Calculated properties

When CuAl3 (space group Pm-3m) is calculated with PET-OMAD-S (machine-learned potential), the compression modulus is 85 GPa.
When GaAlNP (space group P3m1) is calculated with DFT-LDA, the compression modulus is 122 GPa.
When Pt2CoPdGe2Si2 (space group Pm) is calculated with MACE-MPA-0 (machine-learned potential), the compression modulus is 161 GPa.
In experiments on Mg2Ge (Fm-3m), the bulk modulus is 54.6 GPa (single crystal, from measured single-crystal elastic constants). When antifluorite Mg2Ge (space group Fm-3m) is calculated with AM05, the compression modulus is 52 GPa.